DFT results

## FeRu3Pt8 [No. 12]
r²SCAN results
remark: not the ground state
spin polarization near the Fermi level: 7.28 %
largest local spin magnetic moment μ_spin: 3.535 μ_B

## CoCuAu8 [No. 65]
r²SCAN results
remark: not the ground state
spin polarization near the Fermi level: 0.14 %
largest local spin magnetic moment μ_spin: 1.965 μ_B

## CoIrNi2Cu8 [I4/mmm]
optPBE-vdW results
remark: doubtful
spin polarization near the Fermi level: -22.77 %

## CaZrCo2 [No. 123]
r²SCAN results
spin polarization near the Fermi level: -16.25 %
largest local spin magnetic moment μ_spin: 1.197 μ_B

## Ti4MoCu3 [No. 123]
PBEsol results
spin polarization near the Fermi level: -0.87 %
largest local spin magnetic moment μ_spin: 0.577 μ_B

## FeNiAs [No. 189]
rev-vdW-DF2 results
remark: not the ground state
spin polarization near the Fermi level: -49.15 %
largest local spin magnetic moment μ_spin: 1.562 μ_B

## Sc2TiSe4 [No. 65], same cell size and shape as Sc2HfSe4
LDA results
remark: doubtful: the smearing may have much effect on the result
spin polarization near the Fermi level: 10.54 %
largest local spin magnetic moment μ_spin: 0.159 μ_B

## CuFeSb [No. 129]
r²SCAN results
spin polarization near the Fermi level: -22.86 %
largest local spin magnetic moment μ_spin: 2.819 μ_B
experiment: ordered moment = 1.5 μB (for Fe, neutron powder diffraction)

## FeMo5Ge2 [No. 115]
PBEsol results
spin polarization near the Fermi level: 6.75 %
G_H: 105.8 GPa
Hill-averaged Young's modulus: 276.4 GPa
maximum zone-centre phonon frequency ω_max of the modelled cell: 289.2 cm^-1
largest local spin magnetic moment μ_spin: 1.558 μ_B
ΔE_mix vs. Pm-3n Fe3Ge and Pm-3n Mo3Ge: 88.77 meV atom⁻¹

## PbMoF6 [No. 166], same cell size and shape as BaMoF6
r²SCAN results
spin polarization near the Fermi level: 100 %
largest local spin magnetic moment μ_spin: 1.320 μ_B

## EuMg2Au [Cmcm]
PBEsol results
spin polarization near the Fermi level: 52.96 %
G_H: 24.24 GPa
Hill-averaged Young's modulus: 62.24 GPa
largest local spin magnetic moment μ_spin: 6.795 μ_B
ν_H: 0.284
longitudinal sound speed in the polycrystalline material: 3.402 km s⁻¹

## VReS3Se [P3m1], on the lattice of WReS3Se
r²SCAN results
spin polarization near the Fermi level: -5.32 %
largest local spin magnetic moment μ_spin: 0.822 μ_B

## TiVMo2O6 [No. 146]
SOGGA results
spin polarization near the Fermi level: -14.29 %

## TiMo2CN2 [No. 156]
r²SCAN results
spin polarization near the Fermi level: -52.36 %
largest local spin magnetic moment μ_spin: 0.276 μ_B

## V3CrSe8 [P-3m1]
rVV10 results
remark: doubtful: the run may have ended in a false, metastable or unconverged electronic or spin state
spin polarization near the Fermi level: 40.42 %

## Tl2VF6 [No. 225], uniaxially strained by +1.6% along [111], zero transverse strain
PBEsol results
spin polarization near the Fermi level: 100 %
largest local spin magnetic moment μ_spin: 0.832 μ_B
energy difference ΔE with respect to the unstrained lattice: 0.419 meV atom⁻¹
axial stress under uniaxial loading (tensile positive): 0.446 GPa

## YMoGe [P4/nmm]
r²SCAN results
spin polarization near the Fermi level: -47.31 %
largest local spin magnetic moment μ_spin: 0.173 μ_B

## Y2TiNbGe2 [No. 115], same cell size and shape as Sc2TiNbGe2
PBEsol results
spin polarization near the Fermi level: 8.50 %
largest local spin magnetic moment μ_spin: 0.122 μ_B
direction-averaged Drude plasma frequency: 3.098 eV
Drude plasma frequency for light polarized in the basal plane: 3.391 eV
unscreened plasma frequency along c: 2.404 eV
direction-averaged ρλ: 16.26 10⁻¹⁶ Ω m²

## anti-ThCr2Si2-type Er2BiO2 [No. 139]
PBEsol results
spin polarization near the Fermi level: -94.43 %
largest local spin magnetic moment μ_spin: 2.715 μ_B

## TaReS3Te [No. 156]
rVV10 results
spin polarization near the Fermi level: -5.19 %
G_H: 18.26 GPa
Hill-averaged Young's modulus: 48.72 GPa
single-crystal elastic constant C11: 123.9 GPa
single-crystal elastic constant C12: 78.85 GPa
single-crystal elastic constant C13: 9.67 GPa

## VF2Cl2 [No. 13], under 6 GPa
rVV10 results
spin polarization near the Fermi level: 100 %
largest local spin magnetic moment μ_spin: 0.870 μ_B

## Mn2CoSn [No. 216]
SCAN results
remark: doubtful: the run may have ended in a false, metastable or unconverged electronic or spin state
spin polarization near the Fermi level: 21.00 %
largest local spin magnetic moment μ_spin: 3.816 μ_B

## Hf3VCN3 [Pmmm], on the lattice of Hf3TiCN3
LDA results
spin polarization near the Fermi level: 27.74 %

## MnWPt10 [No. 12]
PBEsol results
remark: not the ground state
spin polarization near the Fermi level: 7.62 %
G_H: 96.49 GPa
Hill-averaged Young's modulus: 259.3 GPa
maximum zone-centre phonon frequency ω_max of the modelled cell: 217.8 cm^-1
largest local spin magnetic moment μ_spin: 3.811 μ_B
ν_H: 0.344